| formula | space group | case | functional | remark | result | expt. |
|---|---|---|---|---|---|---|
| LiLa2AgO2S2 | P-4m2, tetragonal | - | MACE-MPA-0 (machine-learned potential) | - | formation energy -2.32 eV per atom | - |
| Fe2Te3O12 | P2_1/c, monoclinic | - | HSE06 | not the ground state | formation energy -0.95 eV per atom | - |
| Co2NiCu2Al5 | Cm, monoclinic | - | SevenNet-l3i5 (machine-learned potential) | - | bulk modulus 135 GPa | - |
| CoNi2Cu3Al6 | Pm, monoclinic | under biaxial strain of +3% in the (001) plane | r2SCAN | - | magnetic moment 0.07 μB per atom | - |
| Ag4CuAl3 | P2/m | - | HSE06 | without LO-TO splitting | highest zone-center phonon 266 cm⁻¹ | - |
| WCo2Pt | P4/mmm | - | SevenNet-0 (machine-learned potential) | - | bulk modulus 282 GPa | - |
| CaLaFe4Si4 | P4/mmm | - | SevenNet-0 (machine-learned potential) | - | formation energy -0.59 eV per atom | - |
| Ga3Al2P4Sb | R3m, rhombohedral | under biaxial strain of -0.75% in the (11-20) plane | GFN1-xTB (tight binding) | - | energy relative to the unstrained cell 0.937 meV/atom; mean in-plane stress, positive in tension -0.946 GPa | - |
| cristobalite-type GeO2 | P4_12_12, tetragonal | under uniaxial strain of -2% in the [100] direction | r2SCAN | - | volume 14.5 Å³ per atom | unstrained GeO2 (P42/mnm): volume 9.26 Å³/atom (diffraction) |
| Co2Ni7 | P-31m | - | PET-OMat-S (machine-learned potential) | - | volume 10.8 Å³ per atom | - |
| Nb2RuCo3 | R-3m, rhombohedral | (0001) plane strained biaxially by +3%, remaining dimensions unchanged | r2SCAN | - | mean distance to the nearest neighbour 2.593 Å; shortest distance from Nb to its first shell of neighbours 2.869 Å; longest distance from Nb to its first shell of neighbours 3.021 Å | - |
| NaFeAlH6 | P312, trigonal | under biaxial strain of +1.5% in the (0001) plane | GLLB-SC | - | electron effective mass 1.07 electron masses | - |
| CuCo5 | Cmmm | - | PBEsol+SOC | - | density of states within about 0.2 eV of the Fermi level 1.044 states/eV per atom; largest spin moment on one atom 1.719 μB; largest orbital moment on one atom, in size 0.088 μB | - |
| HfTiN | P4/nmm, tetragonal | - | PET-OMat-S (machine-learned potential) | - | volume 13.8 Å³ per atom | - |
| CrPt5 | Pm, monoclinic | ε = +2.4% along [010], all other strain components zero | HSE06 | - | calculated band gap 0.00 eV | - |
| YRu2Cd3 | P6/mmm, hexagonal | - | rev-vdW-DF2 | - | calculated band gap 0.00 eV | - |
| ordered Cs0.5K2.5P | P3m1, trigonal | - | r2SCAN | - | electron effective mass 0.19 electron masses | - |
| MgAg2HfSe4 | I-4, tetragonal | - | HSE06 | - | elastic Debye temperature 159.8 K | - |
| Y2Ga2Ge2N | I4/mmm | at 7.5 GPa | PET-OMat-S (machine-learned potential) | - | volume 17.5 Å³ per atom | - |
| In6N3PAs2 | P3m1, trigonal | P3m1 site ordering, fraction of unlike pairs = 0% | PET-MAD-S 1.6 (machine-learned potential) | - | energy relative to the P3m1 order with 33% unlike pairs -23.70 meV/atom | - |
| TiPt2S2Se4 | P3m1, trigonal | at the lattice parameters of HfPt2S2Se4 | HSEsol | - | calculated smallest direct gap 0.502 eV | - |
| B19 WIr | - | under uniaxial strain of +2.4% in the [001] direction | HSE06 | - | density of states within about 0.2 eV of the Fermi level 0.517 states/eV per atom; energy relative to the unstrained cell 14.78 meV/atom; uniaxial stress, positive in tension 12.88 GPa | - |
| rock salt ThS | - | - | r2SCAN | - | density of states within about 0.2 eV of the Fermi level 0.625 states/eV per atom | - |
| Cd2FeHgTe4 | Pmm2 | +0.75% uniaxial strain along [010] | BEEF-vdW | - | magnetic moment 0.00 μB per atom | - |
| In4AlP3Sb2 | Imm2, orthorhombic | - | PBEsol | doubtful: the gap is so narrow that the bands may be crossed or inverted | calculated band gap 0.04 eV | - |
| Zr2CrMnFe2 | Cmcm | - | r2SCAN | doubtful | longitudinal speed of sound in a polycrystal 5.203 km/s; transverse speed of sound in a polycrystal 3.102 km/s; elastic Debye temperature 410.2 K | - |
| HgBr2 | Cmc2_1, orthorhombic | - | r2SCAN+rVV10 | - | electron effective mass 0.39 electron masses | - |
| CrGaSe3 | P2_1/m, monoclinic | ferromagnetic | CAM-B3LYP | - | largest spin moment on one atom 3.116 μB | - |
| LaZr2Ru2 | I4/mmm, tetragonal | - | r2SCAN | - | formation energy -0.37 eV per atom | - |
| Ge6H22N2O6P2 | P2_1/c, monoclinic | - | MACE-MPA-0+D3(BJ) (machine-learned potential) | without LO-TO splitting | highest zone-center phonon 3621 cm⁻¹ | - |
| Mg2AgGaSeO3 | Cm, monoclinic | - | HSE06 | - | formation energy -1.69 eV per atom | - |
| Mg2LiCd3Cu2 | C222, orthorhombic | - | HSE06 | doubtful: it includes the strain energy of another functional's geometry | formation energy -0.06 eV per atom | - |